First-principles data

Calculations on orthorhombic PdSe2 (space group Pbca) with revTPSS yield a volume of 21.7 Å3/atom. Experimentally, it has a volume of 21.20 Å³/atom (diffraction).
Calculations on cotunnite-type ThS2 with DFT (PBE) yield a volume of 22.6 Å3/atom. Measurements on it find a volume of 22.29 Å³/atom (diffraction).